Within PBEsol, N2OTi2 (space group Cmc2_1) (+2% axial strain along [100] at fixed cross-section) is found to have an energy relative to the unstrained cell of 3.577 meV/atom and a uniaxial stress, positive in tension of 3.799 GPa.
Ge3HfSn2S9 (space group Cmmm) was studied in PET-OMat-S (machine-learned potential), where its volume equals 26.0 Å³ per atom.
Within LDA, ordered Mo0.5W0.5Te2 (space group P-6m2) (remark: doubtful: it includes the strain energy of another functional's geometry) is found to have a formation energy of -0.19 eV per atom.
CsPbI3 (space group Pm-3m) (at 2 GPa) was studied in PBE, where its elastic constant C44 equals 3.80 GPa, its Poisson's ratio (Hill average) equals 0.335, its longitudinal speed of sound in a polycrystal equals 2.623 km/s, its transverse speed of sound in a polycrystal equals 1.306 km/s and its elastic Debye temperature equals 121.0 K.
In the lab, unstrained AgMg (Pm-3m) shows a band gap of 0 eV (metallic, no gap). Within LAK, B2 AgMg (with the lattice vectors of MgMn) is found to have a calculated band gap of 0.00 eV.
Within PBE, TiNbAl2 (space group R-3m) is found to have a volume of 17.1 Å³ per atom.
Within PBEsol, an atomically thin sheet of CaCl2 (-3% in-plane uniaxial strain perpendicular to the shortest lattice vector) is found to have an electron effective mass of 0.89 electron masses.
Within AM05, CN4Nb5 (space group R-3m) (pressurized to 9 GPa) is found to have a density of states within about 0.2 eV of the Fermi level of 0.412 states/eV per atom.
Within PBE0, SnSiC2 (space group P-4m2) (+2.4% biaxial strain in the (001) plane) is found to have a calculated smallest direct gap of 3.438 eV.
Within SevenNet-0+D3(BJ) (machine-learned potential), ordered PbHf0.5Ti0.5O3 (space group Pmm2) (+1% (100) biaxial strain) is found to have an energy relative to the unstrained cell of 1.748 meV/atom and a mean in-plane stress, positive in tension of 1.988 GPa.
Se2Te2Ti5 (space group C2/m) (-1.2% (100) biaxial strain) was studied in PBEsol, where its calculated band gap equals 0.00 eV.
Within PBE+U, CrMgO4Zn (space group P4_322) is found to have a largest spin moment on one atom of 2.150 μB.
Within r2SCAN, AlGa2Sb3 (space group I-4m2) (remark: doubtful: it includes the strain energy of another functional's geometry) is found to have a formation energy of -0.24 eV per atom.
NiPdRu2Si2 (space group P-6m2) was studied in PBE, where its formation energy equals -0.31 eV per atom.
Within GFN1-xTB (tight binding), ordered Ga0.75Al0.25As (space group P-4m2) (-1% (001) biaxial strain) is found to have an energy relative to the unstrained cell of 1.219 meV/atom and a mean in-plane stress, positive in tension of -0.852 GPa.
Within PBE, BaCdF4 (space group R-3m) is found to have a volume of 17.1 Å³ per atom.
CdO2Sn (space group P4/nmm) was studied in rVV10, where its volume equals 17.1 Å³ per atom.
Within LDA, CuSi2Zr (space group P4/nmm) (-2% (001) biaxial strain) is found to have a volume of 14.5 Å³ per atom.
Measurements on Bi2MnTe4 (R-3m) find an ordered moment of 4.04 μB (for Mn, 10 K, neutron powder diffraction). Bi2MnTe4 (space group R-3m) was studied in LDA, where its largest spin moment on one atom equals 4.181 μB.
Within HSE06@PBE, W4SeTe7 (space group P3m1) is found to have a calculated band gap of 1.03 eV.
SnSi2C3 (space group Cm) (+1.5% biaxial strain in the (001) plane, other dimensions held) was studied in r2SCAN, where its electron effective mass equals 0.32 electron masses.
Within LDA, FTaV (space group Cm) (+2% (001) biaxial strain) is found to have a lattice constant a of 4.461 Å, a lattice constant b of 3.120 Å, a lattice constant c of 5.744 Å, a density of 10.49 g/cm³, a mean distance to the nearest neighbour of 2.110 Å and a shortest distance from V to its first shell of neighbours of 2.028 Å.
KLiOS (space group P3m1) was studied in revPBE, where its hole mass (harmonic mean over directions) equals 2.238 m_e.
Experiment gives O2Si (P3221) a formation enthalpy of -910.9 kJ/mol, or -3.147 eV/atom (low quartz (α-quartz), 298 K). Within r2SCAN+D3(BJ), alpha-quartz O2Si (space group P3_221) (remark: doubtful: it includes the strain energy of another functional's geometry) is found to have a formation energy of -3.07 eV per atom.